Simulation summary

compound & symmetry & measured & functional & result \\
\hline
CaMg2N2 & P-3m1 & band gap = 3.2 eV (trigonal P-3m1, powder, 300 K, diffuse reflectance) & r2SCAN+D4 & calculated band gap 2.82 eV \\
PbZnTe2 & R-3m & - & PBE & formation energy -0.26 eV per atom \\